| formula | symmetry | system | observed | functional | remark | result |
|---|---|---|---|---|---|---|
| L12 Fe$_3$Ni | - | - | - | GGA-PBEsol | - | net moment 2.0 μB per atom |
| BaSr$_2$O$_3$ | P-3m1 | - | - | RPBE | without LO-TO splitting | top optical phonon 409 cm⁻¹ |
| TiRu$_2$NbO$_8$ | Cmmm | - | - | optB88-vdW | - | density of states within about 0.4 eV of the Fermi level 0.524 states/eV per atom; spin polarisation near the Fermi level -22.13 %; largest spin moment on one atom 0.700 μB |
| ZnCr$_2$Mn$_2$O$_8$ | Cmce | - | - | r2SCAN meta-GGA | - | net moment 0.9 μB per atom |
| lithium metaniobate | Cc | under an applied pressure of 12 GPa | LiNbO3 (R3c) at ambient pressure: volume 10.62 Å³/atom (diffraction) | DFT-LDA | - | volume 9 Å³ per atom |
| In$_2$AlP$_3$ | I-4m2 | - | - | HSE06 hybrid DFT | - | theoretical band gap 2.0 eV |
| Ag2In2AsF | P4mm | at 10 GPa | - | r2SCAN meta-GGA | - | density of states within about 0.2 eV of the Fermi level 0.251 states/eV per atom |
| ordered CaCl$_{1.5}$Br$_{0.5}$ | P-6m2 | - | - | PBEsol+D3(BJ) | - | theoretical band gap 4.2 eV |
| Mn$_2$PI | P3m1 | - | - | rev-vdW-DF2 | - | theoretical band gap 0.0 eV |
| NbWS$_2$Se$_2$ | - | nanosheet | - | GGA-PBEsol | - | lattice constant a 3.295 Å; lattice constant b 5.718 Å; mean distance to the nearest neighbour 2.452 Å; height between the outermost atoms 3.248 Å |
| Mo3ReS8 | P-6m2 | +2% uniaxial deformation along [11-20] | - | PBE+D3(BJ) | - | volume 17 Å³ per atom |
| BaBiO3 | Pm-3m | - | - | DFT-LDA | doubtful: it includes the strain energy of another functional's geometry | energy of formation -2.2 eV per atom |